First-principles data

With PET-OMat-S (machine-learned potential), we obtain for orthorhombic PdPt2Ni9 [No. 65] (remark: without LO-TO splitting) an ω_max(Γ) of 260 cm^-1.

With PBE, we obtain for L12 Pt3Fe [Pm-3m] (remark: not the ground state; without LO-TO splitting) an ω_max(Γ) of 181 cm^-1.

Calculations on orthorhombic Fe2PtNi [No. 47] with PET-OMat-S (machine-learned potential) (remark: without LO-TO splitting) yield an ω_max(Γ) of 242 cm^-1.

With MACE-MPA-0 (machine-learned potential), we obtain for IrAl2 [I4/mmm] (remark: without LO-TO splitting) an ω_max(Γ) of 437 cm^-1.

With PET-MAD-S 1.6 (machine-learned potential), we obtain for CsAsI4 [Cmmm] (remark: without LO-TO splitting) an ω_max(Γ) of 184 cm^-1.

With MACE-MPA-0 (machine-learned potential), we obtain for hexagonal SrAgAs [No. 194] (uniaxial strain ε = +1.2% along [1-100]) (remark: without LO-TO splitting) an ω_max(Γ) of 164 cm^-1.

Calculations on tetragonal Ta2MnFe [No. 123] with PET-OMat-S (machine-learned potential) (remark: without LO-TO splitting) yield an ω_max(Γ) of 254 cm^-1.

Calculations on β-MgCl2 [No. 164] with PBE+D4 (remark: without LO-TO splitting) yield an ω_max(Γ) of 348 cm^-1.

With PET-OMat-S (machine-learned potential), we obtain for diamond cubic Sn (biaxial ε∥ = -0.75%, (001) plane) (remark: without LO-TO splitting) an ω_max(Γ) of 180 cm^-1. Experiment gives Sn (diamond cubic (alpha-Sn), Fd-3m) a highest zone-centre phonon of 198 cm⁻¹ (film, 300 K, Raman spectroscopy).

With optB88-vdW, we obtain for trigonal ZrTe2 [No. 164] (remark: without LO-TO splitting) an ω_max(Γ) of 209 cm^-1.

Calculations on tetragonal SrMgF4 [No. 129] with PBEsol (remark: without LO-TO splitting) yield an ω_max(Γ) of 455 cm^-1.

With PBEsol, we obtain for tetragonal AgLiO [No. 123] (remark: without LO-TO splitting) an ω_max(Γ) of 569 cm^-1.

Calculations on orthorhombic TlAg2I3 [No. 63] with SevenNet-0 (machine-learned potential) (remark: without LO-TO splitting) yield an ω_max(Γ) of 134 cm^-1.

With PET-OMAD-S (machine-learned potential), we obtain for V3NbC3Si [Immm] (remark: without LO-TO splitting) an ω_max(Γ) of 680 cm^-1.

With PBE, we obtain for trigonal Sc2InN3 [No. 164] (pressurized to 1.5 GPa) (remark: without LO-TO splitting) an ω_max(Γ) of 607 cm^-1.

With CHGNet 0.3.0 (machine-learned potential), we obtain for tetragonal LaYV2O6 [No. 123] (remark: not the ground state; without LO-TO splitting) an ω_max(Γ) of 570 cm^-1.

With LDA, we obtain for CdCl2-type NiCl2 [R-3m] (+2% biaxial strain in the (0001) plane) (remark: without LO-TO splitting) an ω_max(Γ) of 281 cm^-1.

With GFN1-xTB (tight binding), we obtain for monoclinic ordered AlSb0.25P0.25As0.5 [No. 6] ((001) biaxial strain, ε∥ = -3%, ε⊥ = 0) (remark: without LO-TO splitting) an ω_max(Γ) of 469 cm^-1.

With PET-OMAD-S+D3(BJ) (machine-learned potential), we obtain for monoclinic Si2GeN4 [No. 11] (remark: without LO-TO splitting) an ω_max(Γ) of 1015 cm^-1.

With PBEsol, we obtain for trigonal Cd3MgZn2O6 [No. 157] (uniaxial strain ∥ [11-20]: +1%, transverse dimensions constant) (remark: without LO-TO splitting) an ω_max(Γ) of 532 cm^-1.

With PBEsol, we obtain for tetragonal BaTiO3 [P4mm] (remark: doubtful; without LO-TO splitting) an ω_max(Γ) of 525 cm^-1. Experimentally, it has a highest zone-centre phonon of 515 cm⁻¹ (single crystal, Raman).

With SevenNet-l3i5 (machine-learned potential), we obtain for tetragonal ordered SnTi0.5Zr0.5O3 [No. 123] (remark: without LO-TO splitting) an ω_max(Γ) of 793 cm^-1.

With PBEsol, we obtain for trigonal Cd6S5Te [No. 156] (remark: without LO-TO splitting) an ω_max(Γ) of 295 cm^-1.

With MACE-MPA-0 (machine-learned potential), we obtain for ScHg2SbO6 [Fm-3m] (remark: without LO-TO splitting) an ω_max(Γ) of 802 cm^-1.